formula	symmetry	observed	functional	computed minimum direct band gap [eV]
Ba5Nb4O15	P-3m1	smallest direct gap = 3.9 eV (powder, diffuse reflectance)	N12-SX	4.315